Calculated properties

CoMnO2 in Pna2_1 was studied in r2SCAN+U, where its site magnetic moment (max.) equals 4.01 Bohr magnetons, its saturation magnetisation μ_0M_s equals 0.46 T and its FM stabilisation energy against the most favourable competing order equals -111 meV per magnetic atom.

BaB2O4 in P2_12_12_1 was studied in r²SCAN, where its E_form equals -2.85 eV/atom.

Within r2SCAN+D3, RbAgCl3 in I4/mmm is found to have a volume per atom of 25.9 Å^3/atom.

Within r²SCAN, Na11Bi4 in P-43m is found to have an E_form of -0.46 eV/atom.

Si(BO3)Cl in R3 was studied in optB86b-vdW, where its mass density equals 1.96 g cm⁻³ and its energy relative to competing phases equals 45 meV/atom.

Within r²SCAN, LiPd2InO6 in C2/m is found to have a calculated VBM–CBM gap of 1.47 eV.

Within GGA-PBE, antiperovskite Mn3PdN in Pm-3m is found to have a magnetic moment of 0.00 μB/atom.

K2Eu2OS2 in I4/mmm was studied in GGA-PBE, where its volume per atom equals 26.5 Å^3/atom.

In the lab, Cu2S (P43212) shows a volume of 15.02 Å³/atom (diffraction). Cu2S in P43212 was studied in r²SCAN, where its volume per atom equals 14.6 Å^3/atom.

Within r2SCAN+rVV10, RbAu in Fm-3m is found to have an E_form of -0.15 eV/atom.

Within r²SCAN, cubic CsPbF3 in Pm-3m is found to have a magnetic moment of 0.00 μB/atom.

KTaS3 in P6_3mc was studied in HSEsol, where its calculated minimum direct band gap equals 0.66 eV, its calculated band gap with SOC equals 0.66 eV, its mass density equals 4.21 g cm⁻³ and its energy relative to competing phases equals 48 meV/atom.